Task: estimate the TPSS result for ordered YSc0.5Al0.5N2 [R-3m, rhombohedral] (remark: doubtful: the gap is so narrow that the bands may be inverted).
Answer: conduction-band effective mass 0.24 mₑ

Q: What does RPBE give for MoPtNi [Imm2, orthorhombic]?
A: The V/N is 14.2 Å³/atom.

Task: estimate the PET-MAD-S 1.6 (machine-learned potential) result for Ba2BiTaO6 [R-3] (-3% biaxial strain in the (0001) plane, other dimensions held).
Answer: energy relative to the unstrained structure 30.16 meV/atom and mean in-plane normal stress in the tension-positive convention -10.93 GPa

Task: estimate the SCAN result for SnCuO2 [P4mm, tetragonal].
Answer: density of electronic states g(E) within roughly 0.2 eV on either side of the Fermi level 0.373 states/eV per atom and mean Fermi speed 3.787 10⁵ m/s

Task: estimate the PBE result for CoNi2Si6 [P-3m1, trigonal].
Answer: V/N 13.1 Å³/atom

Task: estimate the PBEsol result for Ca3SbPO8 [R3m, rhombohedral] (using the Ca3AsPO8 cell parameters).
Answer: mean distance to the closest neighbouring atom 1.825 Å and mean bond length between the Sb site and its 4 nearest neighbours 1.836 Å

Task: estimate the LDA result for ferroelectric LiTaO3 [R3c, rhombohedral].
Answer: unit-cell edge length a 5.086 Å, unit-cell parameter c 13.69 Å, theoretical density 7.665 g/cm3 and mean distance to the closest neighbouring atom 1.932 Å
In experiments on LiTaO3 (R3c), a = 5.143, c = 13.756 Å (single crystal) and the density is 7.45 g/cm³ (3m, single crystal).

Q: What does PBE give for ZnAl2O4 spinel ((001) biaxial strain, ε = -1.6%) (remark: doubtful: the differences between the cells may be largely numerical noise or rounding)?
A: The conduction-band effective mass is 0.34 mₑ.

Q: What does PET-MAD-S 1.6 (machine-learned potential) give for AgAlMo2O8 [P2/c]?
A: The modulus of rigidity (Hill average) is 39.21 GPa, the Young's modulus (Voigt–Reuss–Hill average) is 105.3 GPa, the Poisson's ratio (Voigt–Reuss–Hill average) is 0.343, the polycrystalline longitudinal sound velocity is 5.446 km/s, the transverse wave speed c_T in a polycrystalline solid is 2.663 km/s and the Θ_D (elastic) is 395.9 K.

Task: estimate the PBEsol result for Hf2ZrGeO8 [Pmm2, orthorhombic] (remark: doubtful: it includes the strain energy of another functional's geometry).
Answer: ΔE_f -3.12 eV atom⁻¹

Q: What does r2SCAN give for FePtGe2 [P21] (-1.2% biaxial strain in the (001) plane)?
A: The largest atomic spin magnetic moment is 2.367 μB.

Task: estimate the r2SCAN result for rock-salt TaC [Fm-3m, cubic] (at p = 10 GPa).
Answer: V/N 10.8 Å³/atom
In experiments on TaC (Fm-3m) at ambient pressure, the volume is 11.04 Å³/atom (diffraction).

Task: estimate the revTPSS result for CoFe3B4 [Pm, monoclinic] ((010) biaxial strain, ε = -3.6%).
Answer: density of electronic states g(E) within roughly 0.2 eV on either side of the Fermi level 0.660 states/eV per atom, spin polarisation in the vicinity of the Fermi level -74.03 % and largest atomic spin magnetic moment 1.156 μB

Q: What does PBEsol give for ZrTi2PtSi4 [Pm]?
A: The minimum distance from Pt to its nearest neighbors is 2.449 Å and the longest center-to-vertex distance in the Pt coordination polyhedron is 2.846 Å.

Q: What does PET-MAD-S 1.6 (machine-learned potential) give for InGaN2 [P3m1]?
A: The modulus of rigidity (Hill average) is 73.84 GPa, the Young's modulus (Voigt–Reuss–Hill average) is 191.7 GPa, the c11 is 257.1 GPa, the c12 is 111.8 GPa, the c13 is 93.52 GPa and the c33 is 316.8 GPa.

Task: estimate the PBEsol result for Ca2MgH4Sb2O10 [P-1, triclinic] (using the Ca2MgH4P2O10 cell parameters).
Answer: mean distance to the closest neighbouring atom 1.590 Å and mean bond length between the Sb site and its 4 nearest neighbours 1.871 Å

Q: What does PET-MAD-S 1.6 (machine-learned potential) give for In3Ga5As8 [P3m1]?
A: The ΔE_f is -0.38 eV atom⁻¹.

Q: What does PBE0 give for ordered Ga0.25Al0.75P0.5Sb0.5 [P-4m2, tetragonal]?
A: The theoretical minimum direct band gap is 2.199 eV.

Task: estimate the PET-OMAD-S (machine-learned potential) result for ordered HgCaAs0.5Sb0.5 [P4mm, tetragonal].
Answer: V/N 29.7 Å³/atom

Q: What does AM05 give for RuNbN2 [P3m1, trigonal]?
A: The density of electronic states g(E) within roughly 0.2 eV on either side of the Fermi level is 0.416 states/eV per atom.

Q: What does PBE give for Ca2BiTaO6 [I4/m, tetragonal] (at p = 10 GPa)?
A: The unit-cell edge length a is 5.676 Å, the unit-cell parameter c is 8.363 Å, the theoretical density is 6.978 g/cm3, the mean distance to the closest neighbouring atom is 2.092 Å, the minimum distance from O to its nearest neighbors is 1.959 Å and the longest center-to-vertex distance in the O coordination polyhedron is 1.978 Å.

Task: estimate the PBE result for Mg4Al6O12S [I-43m].
Answer: static dielectric constant κ 5.6

Q: What does PBEsol give for CaYbMg4Bi4 [C2/m, monoclinic]?
A: The ΔE_f is -0.58 eV atom⁻¹.

Task: estimate the LDA result for ordered Ba0.5Sr0.5ZrO3 [R3m, rhombohedral].
Answer: conduction-band effective mass 0.57 mₑ